DFT results

Sn₄Ge₇Si (space group P3m1)
functional: PET-OMAD-S (machine-learned potential)
formation enthalpy: 0.08 eV/atom

Bi₂WO₆ (space group Aea2), -1.6% uniaxial deformation along [001]
functional: SevenNet-0 (machine-learned potential)
cell volume per atom: 14.4 A^3/atom
observed: unstrained Bi2WO6 (Pca21): volume = 13.53 Å³/atom (296 K, diffraction)

Pt₂CuIn (space group P4/mmm)
functional: PBE
cell volume per atom: 15.9 A^3/atom

YScInN₃ (space group P3m1), biaxial ε∥ = -0.8%, (101̄0) plane
functional: PBE0
theoretical direct gap Eg,dir: 3.888 eV